{"compound": "Cu2CdGeSe2S2", "space_group": "C2", "system": "Fe_Ge center", "method": "the study of a defect (r2SCAN, against HSE06's band edges)", "defect formation energy E_f (EF at midgap, most favorable chemical potentials) [eV]": 0.80}
{"compound": "BaPd2Sb2", "space_group": "I4/mmm", "system": "(103) surface", "method": "r²SCAN", "surface formation energy [J/m²]": 0.52}
{"compound": "Ba12Ga3O5", "space_group": "Ia-3d", "method": "HSE06+D3", "ρ [g/cm^3]": 4.99, "energy relative to competing phases [meV/atom]": 113}
{"compound": "AlHf4N3", "space_group": "P63/mmc", "method": "r²SCAN", "elongation of the crystal's equilibrium form": 1.21, "particle flatness (Wulff model)": 1, "proportion of the equilibrium particle surface occupied by the dominant facet type [%]": 50.8, "surface energy weighted by Wulff facet area fractions [J/m²]": 2.03, "formation energy of a 5 nm nanoparticle [eV/atom]": -1.320, "equilibrium morphology sphericity": 0.94}
{"compound": "SiSeS", "space_group": "P21/c", "method": "r2SCAN+rVV10", "incompressibility [GPa]": 17}
{"compound": "MgVO3", "space_group": "P-1", "system": "element: Li", "method": "r²SCAN", "theoretical Eg (Li-filled) [eV]": 0.48}
{"compound": "Nb5Ni4P4", "space_group": "I4/m", "method": "RPBE", "remark": "−1.56 eV and −1.41 eV on other faces", "adsorption energy of atomic nitrogen at the GGA-RPBE level [eV]": -1.65}
{"compound": "Cu4Mo5O17", "space_group": "P-1", "system": "(001) slab", "method": "r²SCAN", "surface formation energy [J/m²]": 0.42}
{"compound": "K2GeTe3O12", "space_group": "R-3m", "method": "r²SCAN", "net magnetization [μB/atom]": 0.00}
{"compound": "Hf2(CN2)N2", "space_group": "P-3m1", "system": "gap: HSE06, wavelength: 589, thickness: 500", "method": "r2SCAN with independent particles and HSE06's gap, at long wavelengths", "zero-frequency IPA refractive index n(0)": 2.39, "IPA birefringence Δn(0) in the static limit": 0.343}
{"compound": "In3VO6", "space_group": "R-3", "system": "(11-20) surface", "method": "r2SCAN+U", "adsorption energy E_ads of CO on a surface metal or metalloid cation [eV]": -0.38}
{"compound": "Si6O11(C4H10N2)(OH)2", "space_group": "C2/c", "system": "(001) slab", "method": "r²SCAN", "surface formation energy [J/m²]": 0.18}
{"compound": "KBiO2", "space_group": "C2/c", "system": "(010) surface", "method": "r2SCAN+rVV10", "χ (semilocal DFT) [eV]": 1.90, "ionization potential (semilocal DFT) [eV]": 3.92}
{"compound": "InTaO4", "space_group": "Cmcm", "method": "r²SCAN", "incompressibility [GPa]": 76, "expt.": "InTaO4 (wolframite, P2/c): bulk modulus 179 GPa"}
{"compound": "NpPt2In7", "space_group": "I4/mmm", "method": "r²SCAN", "net magnetization [μB/atom]": 0.00}
{"compound": "β-Tl2TeO3", "method": "r2SCAN+rVV10", "incompressibility [GPa]": 26}
{"compound": "Lu15GaO16Se8", "space_group": "Cm", "method": "r2SCANh", "theoretical band gap with SOC [eV]": 2.39, "ρ [g/cm^3]": 9.27, "energy relative to competing phases [meV/atom]": 44}
{"compound": "α-SnSe", "space_group": "Pnma", "method": "HSE06", "theoretical smallest valence-to-conduction band separation at the same k-point [eV]": 1.08, "theoretical band gap with SOC [eV]": 0.90, "expt.": "smallest direct gap 1.06 eV (orthorhombic layered, single crystal, 300 K, spectroscopic ellipsometry), band gap 0.9 eV (orthorhombic GeS type)"}
{"compound": "usovite (Ba2CaMgAl2F14)", "system": "(310) slab", "method": "r²SCAN", "surface formation energy [J/m²]": 0.47}
{"compound": "MoCr7", "space_group": "R-3m", "system": "(01-15) surface, no spin", "method": "r²SCAN", "work function Φ [eV]": 4.19}
{"compound": "As2S3", "space_group": "Pnma", "system": "no spin", "method": "r2SCAN+rVV10", "ρ [g/cm^3]": 3.71, "atomization energy per atom [eV/atom]": 3.20, "expt.": "As2S3 (orpiment, P21/c): density 3.43 g/cm³ (298 K); As2S3 (phase not stated): cohesive energy 3.32 eV per atom (heats of formation)"}
{"compound": "Ag4SnSe5", "space_group": "P1", "method": "r²SCAN", "ρ [g/cm^3]": 5.79, "energy relative to competing phases [meV/atom]": 49, "atomization energy per atom [eV/atom]": 2.91}
{"compound": "beta-MgMoO4", "space_group": "C2/m", "system": "Zn_i center", "method": "r2SCAN, against HSE06's band edges", "donor ionization energy ΔED from the conduction band edge [eV]": 1.25, "defect acceptor level above the valence band edge [eV]": 5.10, "distance of the deepest charge transition level from the closer band edge [eV]": 2.04}
{"compound": "Ta5Al3C", "space_group": "P63/mcm", "system": "compare: mixture", "method": "RPBE", "GGA-RPBE atomic volume [Å3/atom]": 15.88, "RPBE formation energy [eV/atom]": -0.340}